Benchmark for K2PtC2 (P-3m1)

Lattice constant c
- measured: 5.227 Å (4 K, neutron powder diffraction)
- measured: 5.218 Å (298 K, neutron powder diffraction)
- calculated, GGA-PBEsol: 5.183 Å
- calculated, r²SCAN: 5.198 Å
- calculated, GGA-PBE: 5.221 Å
- calculated, HSE06: 5.213 Å

Lattice constant a
- measured: 5.094 Å (4 K, neutron powder diffraction)
- calculated, r²SCAN: 5.134 Å
- calculated, GGA-PBE: 5.214 Å
- calculated, GGA-PBEsol: 5.11 Å
- calculated, HSE06: 5.178 Å

Highest zone-center phonon (calculated without LO-TO splitting)
- measured: 1840 cm⁻¹ (powder, Raman)
- calculated, LDA: 1817 cm⁻¹
- calculated, PET-OMat-S (machine-learned potential): 1826 cm⁻¹
- calculated, optB88-vdW: 1803 cm⁻¹
- calculated, GGA-PBE: 1782 cm⁻¹
- calculated, WC: 1799 cm⁻¹
- calculated, r²SCAN: 1831 cm⁻¹
- calculated, GGA-PBEsol: 1795 cm⁻¹
- calculated, CHGNet 0.3.0 (machine-learned potential): 1726 cm⁻¹
- calculated, PET-OMAD-S (machine-learned potential): 1790 cm⁻¹